Simulation summary

Task: estimate the SevenNet-0 (machine-learned potential) result for MoVTiN3 [P3m1].
Answer: volume 10 Å³ per atom

Q: What does PBE+D3 give for In2PAs [P3m1] (remark: without LO-TO splitting)?
A: The top optical phonon is 300 cm⁻¹.

Q: What does DFT (r2SCAN) give for tetragonal TiBaO3 (+1% axial strain in the [100] direction) (remark: doubtful)?
A: The shortest distance from O to its first shell of neighbours is 1.824 Å.

Q: What does DFT (LDA) give for rutile WO2 [P4_2/mnm]?
A: The volume is 11 Å³ per atom.
Experimentally, WO2 (P21/c) has a volume of 11.09 Å³/atom (diffraction).